Calculated properties

cubic LaAlO3 in Pm-3m, +3% uniaxial strain along [111] by GW (G0W0@PBE) => calculated band gap 4.73 eV [observed: unstrained LaAlO3 (R-3c): band gap 5.6 eV (single crystal, optical measurement)]
WMoTa2S8 in P3m1, at 3 GPa by PBE+D3(BJ) => calculated band gap 0.00 eV